Simulation summary

[PBE] TiSi3O8 (Cmmm): calculated minimum direct band gap = 1.817 eV
[r2SCAN+D4] MgGaAlSe4 (I-4): hole conductivity effective mass (directional harmonic mean) = 0.679 mₑ
[r2SCAN+rVV10] ordered HfS0.5Se0.75Te0.75 (No. 156) (remark: doubtful: it includes the strain energy of another functional's geometry): ΔH_f = -1.40 eV per atom
[PBE] Heusler MnNi2Sb (Fm-3m): volume = 13.9 Å^3/atom [expt.: volume = 13.50 Å³/atom (diffraction)]
[PBE+D3(BJ)] NbWS3Se (No. 12), biaxially strained by -0.75% in the (100) plane: calculated electronic band gap = 0.00 eV
[PBEsol] ordered Sn0.5GeSi1.5N4 (No. 5) (remark: doubtful): hole conductivity effective mass (directional harmonic mean) = 1.307 mₑ
[PBE+D3(BJ)] HfSnSSe3 (No. 156): theoretical density = 6.493 g/cm3, average nearest-neighbor distance ⟨d_NN⟩ = 2.653 Å, lattice constant a = 3.732 Å, cell parameter along the c axis = 12.00 Å, average nearest-neighbor distance at the 6-coordinate Sn site = 2.651 Å
[RPBE] CeAl4 (I4/mmm): net spin moment = 0.18 μ_B/atom
[PBEsol] CuBiF4 (Cmmm) (remark: without LO-TO splitting): highest phonon wavenumber at q = 0 (without LO–TO splitting) = 405 1/cm
[r2SCAN+D3(BJ)] ordered Sb2Se1.5Te1.5 (No. 2): volume = 29.9 Å^3/atom
[r2SCAN] MnSe (manganese selenide) (No. 166): calculated electronic band gap = 1.25 eV [expt.: MnSe (NaCl type, Fm-3m): band gap = 2.5 eV]
[WC] MnPtO3 (manganese platinum oxide) (No. 161): net spin moment = 0.00 μ_B/atom
[PET-OMAD-S (machine-learned potential)] ordered InP0.25As0.25Sb0.5 (No. 8): bulk elastic modulus = 48 GPa
[PBEsol] IrPtSi2 (Pmn21), -2.25% uniaxial strain along [010]: near-Fermi-level density of states (DOS, window half-width ≈ 0.2 eV) = 0.131 states/eV per atom, E_strain = 9.309 meV/atom, uniaxial stress (+ tensile, − compressive) = -9.346 GPa
[PET-OMat-S (machine-learned potential)] intermetallic TaIr3 (No. 221), keeping the ZrIr3 lattice: G_Hill = 177.4 GPa, Hill Young's modulus E_H = 434.9 GPa, stiffness matrix element C11 = 438.5 GPa, stiffness matrix element C12 = 176.9 GPa, stiffness matrix element C44 = 217.6 GPa, Poisson's ratio from the Hill-averaged bulk and shear moduli = 0.226
[PBEsol] ordered PdSi0.25Ge0.75 (No. 6), at 20 GPa: near-Fermi-level density of states (DOS, window half-width ≈ 0.2 eV) = 0.234 states/eV per atom